| Crystal | Symmetry | System | Theory | Result | expt. |
|---|---|---|---|---|---|
| Zn3CdSi4As6Sb2 | P1 | - | r2SCAN meta-GGA | electron band mass 0.11 m0 | - |
| Sc2AuTl | P4/mmm | - | HSE06 hybrid DFT | formation energy from the elements -0.60 eV/atom | - |
| Sr2Pd2Al | Fdd2 | (001) biaxial strain, ε = -1% | r2SCAN meta-GGA | mean atomic volume 24.5 Å^3/atom | unstrained Sr2Pd2Al (Fdd2): volume 24.52 Å³/atom (293 K, diffraction) |
| SrLiZnAs2 | I-4m2 | - | PET-MAD-S 1.6 (machine-learned potential) | modulus of rigidity (Hill average) 28.91 GPa; isotropic Young's modulus in the Voigt–Reuss–Hill (VRH) scheme 73.15 GPa; elastic modulus C11 117.8 GPa; elastic modulus C12 12.11 GPa; elastic modulus C13 33.30 GPa; elastic modulus C33 76.88 GPa | - |